tetragonal RbScCuN2 in P-4m2, No. 115, shear strain of +1.8% between the [100] and [001] directions
functional: DFT (PBE)
density of states within about 0.2 eV of the Fermi level: 0.523 states/eV per atom
spin polarisation near the Fermi level: 22.74 %
largest spin moment on one atom: 0.222 μB
energy relative to the unstrained cell: 0.035 meV/atom
shear stress: 0.033 GPa

orthorhombic ScNbSi2 in Pmc21, No. 26, (001) plane strained biaxially by -0.5%
functional: DFT (PBE)
density of states within about 0.2 eV of the Fermi level: 0.267 states/eV per atom
energy relative to the unstrained cell: 0.753 meV/atom
mean in-plane stress, positive in tension: -1.337 GPa

monoclinic ScVAlAs in Pm, No. 6
functional: DFT (PBEsol)
density of states within about 0.2 eV of the Fermi level: 0.485 states/eV per atom

orthorhombic La2ScV in Pmm2, No. 25
functional: DFT (PBEsol)
density of states within about 0.2 eV of the Fermi level: 1.225 states/eV per atom
mean Fermi velocity: 2.309 10⁵ m/s
spin polarisation near the Fermi level: -1.65 %
largest spin moment on one atom: 2.732 μB

monoclinic Cu2NiSn in Pm, No. 6
functional: rSCAN
density of states within about 0.2 eV of the Fermi level: 0.435 states/eV per atom

HfReS2Se2 in P-6m2, -1.2% biaxial strain in the (0001) plane
functional: DFT-LDA
density of states within about 0.2 eV of the Fermi level: 0.487 states/eV per atom

trigonal Si2GeSn in P3m1, No. 156, +2.4% biaxial strain in (11-20), no Poisson relaxation
functional: PBE+rVV10L
density of states within about 0.2 eV of the Fermi level: 0.205 states/eV per atom

tetragonal MoCoNiCu in I-4m2, No. 119, shear strain of +0.75% between the [110] and [001] directions
functional: DFT (PBE)
density of states within about 0.2 eV of the Fermi level: 0.819 states/eV per atom
mean Fermi velocity: 2.733 10⁵ m/s
energy relative to the unstrained cell: 0.215 meV/atom
shear stress: 0.756 GPa

ZrAs in P63/mmc, started as NiAs type
functional: DFT (PBE)
density of states within about 0.2 eV of the Fermi level: 0.605 states/eV per atom
mean Fermi velocity: 4.164 10⁵ m/s
energy relative to the P63/mmc structure: 68.52 meV/atom

Ni3Ga2Sn2 in Cm, +1% uniaxial strain along [100]
functional: DFT (PBE)
density of states within about 0.2 eV of the Fermi level: 0.479 states/eV per atom
energy relative to the unstrained cell: 0.285 meV/atom
uniaxial stress, positive in tension: 0.871 GPa

LiBiSe3 in R-3c, on the lattice of LiNbSe3
functional: revTPSS
density of states within about 0.2 eV of the Fermi level: 0.789 states/eV per atom

V2HfSi in Fm-3m, +1% uniaxial strain along [001]
functional: DFT-LDA
remark: doubtful
density of states within about 0.2 eV of the Fermi level: 0.981 states/eV per atom
mean Fermi velocity: 1.864 10⁵ m/s

trigonal CaZn2Sb2 in P-3m1, No. 164, external pressure of 0.5 GPa
functional: DFT (PBE)
density of states within about 0.2 eV of the Fermi level: 0.040 states/eV per atom

monoclinic SnMoSe4 in P2/m, No. 10
functional: r2SCAN meta-GGA
density of states within about 0.2 eV of the Fermi level: 0.493 states/eV per atom

tetragonal Ti2HfCN2 in I4/mmm, No. 139, -4.5% uniaxial deformation along [001]
functional: DFT (PBE)
density of states within about 0.2 eV of the Fermi level: 0.347 states/eV per atom

NiFe in Pm-3m
functional: DFT-LDA
density of states within about 0.2 eV of the Fermi level: 1.664 states/eV per atom
mean Fermi velocity: 2.401 10⁵ m/s
spin polarisation near the Fermi level: -80.12 %
largest spin moment on one atom: 2.586 μB
expt.: Fe0.5Ni0.5 (alloy, Fm-3m): ordered moment = 2.54 μB (single crystal, for Fe, 300 K, disordered, neutron scattering)

MoNi3 in Pmmn, on the lattice of NbNi3
functional: DFT (PBEsol)
density of states within about 0.2 eV of the Fermi level: 0.843 states/eV per atom

WC-type NbN in P-6m2, No. 187, (0001) plane strained biaxially by -1.5%
functional: DFT (PBEsol)
density of states within about 0.2 eV of the Fermi level: 0.110 states/eV per atom
energy relative to the unstrained cell: 12.48 meV/atom
mean in-plane stress, positive in tension: -12.33 GPa

tetragonal RuNiTi2 in P4/mmm, No. 123, in the unit cell of RuNiAl2
functional: RPBE
density of states within about 0.2 eV of the Fermi level: 0.969 states/eV per atom
mean Fermi velocity: 3.050 10⁵ m/s

rock-salt YSe in Fm-3m
functional: SCAN
density of states within about 0.2 eV of the Fermi level: 0.483 states/eV per atom
mean Fermi velocity: 8.775 10⁵ m/s

B2 FeCo in Pm-3m, No. 221
functional: DFT (PBEsol)
density of states within about 0.2 eV of the Fermi level: 0.728 states/eV per atom
mean Fermi velocity: 3.815 10⁵ m/s
spin polarisation near the Fermi level: -56.50 %
largest spin moment on one atom: 2.764 μB
expt.: ordered moment = 2.9 μB (for Fe, ordered alloy, neutron diffraction and magnetometer)

W3Ti in Cmmm
functional: DFT (PBEsol)
density of states within about 0.2 eV of the Fermi level: 0.766 states/eV per atom
mean Fermi velocity: 4.733 10⁵ m/s
Drude plasma energy (mean over directions): 6.556 eV
resistivity times mean free path, ρλ (mean over directions): 7.530 10⁻¹⁶ Ω m²

LiHgB2Si2 in P-3m1, at 3 GPa
functional: DFT-LDA
density of states within about 0.2 eV of the Fermi level: 0.243 states/eV per atom

monoclinic ZnAl in Cm, No. 8, (001) plane strained biaxially by +0.5%
functional: DFT (PBE)
density of states within about 0.2 eV of the Fermi level: 0.314 states/eV per atom
energy relative to the unstrained cell: 0.202 meV/atom
mean in-plane stress, positive in tension: 0.157 GPa

monoclinic OsIrSe4 in P2/m, No. 10, external pressure of 1 GPa
functional: rVV10
density of states within about 0.2 eV of the Fermi level: 0.978 states/eV per atom

tetragonal MnFePt3Ni3 in P-4m2, No. 115
functional: DFT (PBEsol)
density of states within about 0.2 eV of the Fermi level: 0.796 states/eV per atom
spin polarisation near the Fermi level: -19.52 %
largest spin moment on one atom: 3.406 μB

PdNi3 in R-3m
functional: DFT (PBEsol)
density of states within about 0.2 eV of the Fermi level: 1.631 states/eV per atom
mean Fermi velocity: 2.567 10⁵ m/s
spin polarisation near the Fermi level: -76.49 %
largest spin moment on one atom: 0.707 μB

hexagonal CoCu in P-6m2, No. 187
functional: DFT (PBE)
density of states within about 0.2 eV of the Fermi level: 0.971 states/eV per atom
mean Fermi velocity: 3.280 10⁵ m/s
spin polarisation near the Fermi level: -65.35 %
largest spin moment on one atom: 1.691 μB

tetragonal MnO in P42/mmc, No. 131
functional: DFT (PBE)
remark: not the ground state
density of states within about 0.2 eV of the Fermi level: 0.522 states/eV per atom
mean Fermi velocity: 2.887 10⁵ m/s
spin polarisation near the Fermi level: 15.89 %
largest spin moment on one atom: 2.992 μB
expt.: MnO (rhombohedrally distorted rocksalt, antiferromagnetic, Fm-3m): ordered moment = 4.55 μB (for Mn, 7.7 K, neutron powder diffraction)

MnP-type PtSi, shear strain of +3.6% between the [100] and [001] directions
functional: DFT (PBEsol)
density of states within about 0.2 eV of the Fermi level: 0.226 states/eV per atom
energy relative to the unstrained cell: 5.807 meV/atom
shear stress: 3.539 GPa

B1 NdSe
functional: PBE+U
density of states within about 0.2 eV of the Fermi level: 0.682 states/eV per atom
mean Fermi velocity: 5.766 10⁵ m/s
spin polarisation near the Fermi level: 39.17 %
largest spin moment on one atom: 3.078 μB
expt.: ordered moment = 1.57 μB (cubic, for Nd, 4.2 K)

L21 AuCuZn2, -1% uniaxial deformation along [111]
functional: PBEsol+D3(BJ)
density of states within about 0.2 eV of the Fermi level: 0.244 states/eV per atom
mean Fermi velocity: 13.63 10⁵ m/s